Calculated properties

formula	space group	system	method	remark	result	measured
PtNi	Pmmn	+2% uniaxial strain along [001]	optPBE-vdW	-	density of states N(E) averaged over approximately E_F ± 0.2 eV 1.606 states/eV per atom; ⟨v_F⟩ 2.393 10⁵ m/s; spin polarisation in the vicinity of the Fermi level -61.20 %; largest single-site spin moment (m_max) 0.755 μB; magnetocrystalline anisotropy energy (positive for an easy axis) 0.652 meV/atom; magnetocrystalline anisotropy constant K (K > 0 for an easy axis) 7.598 MJ/m³	unstrained Ni0.5Pt0.5 (alloy, Fm-3m): ordered moment = 0.28 μB (for Ni, magnetic diffuse neutron scattering)
zirconium gallium carbide Zr3GaC	Pm-3m, No. 221	-	TPSS	-	density of states N(E) averaged over approximately E_F ± 0.2 eV 0.466 states/eV per atom	-
intermetallic Pt3Rh3Al2	Pmmm, No. 47	-	HSE06 hybrid DFT	-	density of states N(E) averaged over approximately E_F ± 0.2 eV 0.455 states/eV per atom	-
Cu3Au-type PtCu3	-	-	r2SCAN-L	-	density of states N(E) averaged over approximately E_F ± 0.2 eV 0.426 states/eV per atom	-
Nb3Cu	Cmmm	-	DFT (PBEsol)	-	density of states N(E) averaged over approximately E_F ± 0.2 eV 0.797 states/eV per atom; ⟨v_F⟩ 4.216 10⁵ m/s; VRH shear modulus G 50.32 GPa; Young's modulus (Voigt–Reuss–Hill average) 137.8 GPa; Poisson's ratio ν_H in the Hill approximation 0.370; polycrystalline longitudinal elastic wave velocity v_l 5.245 km/s	-
ReSSe	R3m	-	rev-vdW-DF2	-	density of states N(E) averaged over approximately E_F ± 0.2 eV 0.754 states/eV per atom; ⟨v_F⟩ 3.227 10⁵ m/s	-
intermetallic MgIrRhAl	F-43m, No. 216	+1% biaxial strain in the (001) plane	DFT-LDA	-	density of states N(E) averaged over approximately E_F ± 0.2 eV 0.262 states/eV per atom; ⟨v_F⟩ 9.399 10⁵ m/s; ΔE vs. the undeformed cell 3.018 meV/atom; average in-plane stress (tensile positive) 3.578 GPa	-
calcium indium oxide Ca6In2O	Fm-3m, No. 225	+1% biaxial strain in the (110) plane	r2SCAN+D3(BJ)-ATM	-	density of states N(E) averaged over approximately E_F ± 0.2 eV 1.000 states/eV per atom; ΔE vs. the undeformed cell 1.345 meV/atom; average in-plane stress (tensile positive) 0.810 GPa	-
dicobalt boride	I4/mcm, No. 140	at 2.5 GPa	HSE12s	doubtful: the cell isn't fully relaxed	density of states N(E) averaged over approximately E_F ± 0.2 eV 0.227 states/eV per atom; spin polarisation in the vicinity of the Fermi level -17.70 %; largest single-site spin moment (m_max) 1.998 μB	Co2B (I4/mcm) at ambient pressure: ordered moment = 0.764 μB (for Co, saturation magnetization)
vanadium gallium carbide V2GaC	P63/mmc, No. 194	+1.2% biaxial strain in the (10-10) plane	r2SCAN meta-GGA	-	density of states N(E) averaged over approximately E_F ± 0.2 eV 0.579 states/eV per atom; ΔE vs. the undeformed cell 4.205 meV/atom; average in-plane stress (tensile positive) 4.695 GPa	-
hafnium niobium nitride Hf4NbN4	I4/m, No. 87	at 20 GPa	revTPSS	-	density of states N(E) averaged over approximately E_F ± 0.2 eV 0.309 states/eV per atom	-
intermetallic La4Ag2PbGa	R-3m, No. 166	+3.6% uniaxial strain along [11-20]	MS0	-	density of states N(E) averaged over approximately E_F ± 0.2 eV 0.960 states/eV per atom	-